Computed values

Crystal; Space group; Method; Volume [Å³/atom]; experimental value
Li6AlCrO4F4; P2/m; r²SCAN+U; 8.2; -
Ti₂NiBe₃; R3̄m; DFT-r2SCAN; 11.3; -
α-manganese sulfide; -; DFT-HSE06; 17.6; volume = 17.82 Å³/atom (diffraction)
LiCu₂Sn; P6₃/mmc; r²SCAN+rVV10; 14.8; -
PrTiO₂N; P2₁2₁2₁; r²SCAN+rVV10; 12.1; -
SrV2O6; C2/m; DFT-r2SCAN; 15.4; SrV2O6 (Pnma): volume = 12.49 Å³/atom (diffraction)
ThNbGe; P4/nmm; DFT-r2SCAN; 22.8; -
SrLaTa₂N₅; P4/mmm; DFT-PBEsol; 14.2; -
K₂Sn₂O₃; Pmmn; DFT-r2SCAN; 21.0; K2Sn2O3 (R-3m): volume = 21.28 Å³/atom (diffraction)
Mo₂CH; P6₃/mmc; DFT-r2SCAN; 9.6; -
LaZnAl₃; I4mm; DFT-r2SCAN; 20.3; -
Lu₂Al; Pnma; r²SCAN+rVV10; 23.8; -